Computed values

Within EAM (force field), CuAl2 (copper dialuminide) in I4/mmm, #139 (under biaxial strain of +2.4% in the (001) plane, other dimensions fixed) is found to have a ΔE vs. the undeformed cell of 18.12 meV/atom and a mean in-plane normal stress in the tension-positive convention of 8.624 GPa.

Within PBE, MnSnSe3 in R3 (spins ferromagnetic) is found to have a lattice constant a of 6.776 Å, a lattice parameter c of 18.71 Å, a mass density of 5.499 g cm⁻³ and an average nearest-neighbor distance of 2.589 Å.

Within revPBE, wurtzite AlN in P63mc is found to have a lowest Γ-point phonon frequency excluding acoustic modes (imaginary reported as negative) of 235.1 cm⁻¹.

LiSc in Pm-3m was studied in PBE, where its calculated band gap E_g equals 0.0 eV.

Measurements on La2O3 (P-3m1) find a static permittivity of 30 (approximate value). A-lanthanum(III) oxide was studied in PBEsol, where its static ε_r equals 26.

As measured, LiAlO2 (P41212) has a volume of 10.52 Å³/atom (diffraction). Within optB88-vdW, LiAlO2 in P3m1 is found to have a V/N of 10 Å³/atom.

Pb2SnNb3O9 in P4/mmm, #123 was studied in PBE (remark: doubtful: it includes the strain energy of another functional's geometry), where its ΔH_f equals -2.1 eV per atom.

Within PBE+D3(BJ), gamma-germanium(IV) nitride (under biaxial strain of -0.75% in the (001) plane) is found to have a ΔE vs. the undeformed cell of 1.487 meV/atom and a mean in-plane normal stress in the tension-positive convention of -3.011 GPa.

Within PBE, Sn7Si5 in P3m1, #156 (under biaxial strain of -3% in the (0001) plane) is found to have a V/N of 28 Å³/atom.

In the lab, unstrained SiO2 (P42/mnm) shows a highest zone-centre phonon of 966.2 cm⁻¹ (Raman). Within vdW-DF2, SiO2 (silicon dioxide) in P6222, #180 (+1% axial strain in the [0001] direction) (remark: without LO-TO splitting) is found to have a top zone-centre optical mode of 1123 cm⁻¹.

Measurements on ZrCd3 (P4/mmm) find a volume of 20.99 Å³/atom (diffraction). Within r²SCAN, ZrCd3 in Pm-3m, #221 is found to have a V/N of 21 Å³/atom.

ZrTiGe2Si2 in F222 (-0.75% biaxial strain in the (001) plane) was studied in PBE, where its DOS within ~0.2 eV of E_F equals 0.362 states/eV per atom, its ΔE vs. the undeformed cell equals 1.768 meV/atom and its mean in-plane normal stress in the tension-positive convention equals -2.151 GPa.